DFT results

With DFT (r2SCAN), we obtain for hexagonal Hf-Ta-Cu compound HfTaCu2 (P-6m2) a D_calc of 12.61 g/cm^3, an avg. NN distance rNN of 2.788 Å, an a of 2.832 Å, a c-axis length of 9.222 Å and a mean bond length between the Hf site and its 12 nearest neighbours of 2.857 Å. Calculations on tetragonal Mo-Ru-Cu compound Mo2RuCu (P4mm) with PET-OMat-S (machine-learned potential) yield an elastic modulus C11 of 257.5 GPa, an elastic modulus C12 of 214.6 GPa, an elastic modulus C13 of 194.8 GPa, an elastic modulus C33 of 315.5 GPa and an elastic modulus C44 of -7.87 GPa. Calculations on monoclinic Al2GaNSb2 (Cm) with DFT (PBEsol) yield a V/N of 21.0 Å^3/atom. With DFT (PBEsol), we obtain for cubic lanthanum hexaboride (Pm-3m) (biaxial ε∥ = -0.8%, (001) plane) a V/N of 9.9 Å^3/atom. In the lab, unstrained LaB6 (Pm-3m) shows a volume of 10.26 Å³/atom (diffraction).